Benchmark for Ba2YGaTe5 (Cmc21)

Volume
- calculated, PBE0: 36.09 Å³/atom
- calculated, vdW-DF3-opt2: 34.87 Å³/atom
- calculated, DFT (LDA): 32.98 Å³/atom
- calculated, DFT-r2SCAN: 36.34 Å³/atom
- calculated, RPBE: 38.57 Å³/atom
- calculated, revPBE: 38.01 Å³/atom
- calculated, HSEsol: 34.54 Å³/atom
- calculated, rev-vdW-DF2: 35.14 Å³/atom
- calculated, r2SCAN+D3: 35.44 Å³/atom
- calculated, DFT-PBEsol: 34.15 Å³/atom
- calculated, MS2: 35.7 Å³/atom
- calculated, DFT-HSE06: 36.08 Å³/atom
- calculated, r2SCAN+D4: 35.74 Å³/atom
- calculated, DFT-PBE: 36.51 Å³/atom
- measured: 34.73 Å³/atom (153 K, diffraction)

Band gap
- calculated, r2SCAN with spin-orbit coupling, on the r2SCAN+rVV10 structure: 0.49 eV
- calculated, DFT-HSE06: 1.09 eV
- calculated, revPBE: 0.59 eV
- calculated, DFT (LDA): 0.25 eV
- calculated, HSE06+D3: 1.00 eV
- calculated, an optimally tuned hybrid with spin-orbit coupling, on the r2SCAN+rVV10 structure: 1.29 eV
- calculated, PBE+D3: 0.35 eV
- calculated, revTPSS: 0.46 eV
- calculated, DFT-PBEsol: 0.32 eV
- calculated, PBE0: 1.78 eV
- calculated, DFT-PBE: 0.45 eV
- calculated, evGW0, on the r2SCAN+rVV10 structure: 1.60 eV
- calculated, TASK, on the r2SCAN+rVV10 structure: 1.18 eV
- calculated, LAK, on the r2SCAN+rVV10 structure: 0.89 eV
- measured: 1.08 eV (powder, diffuse reflectance)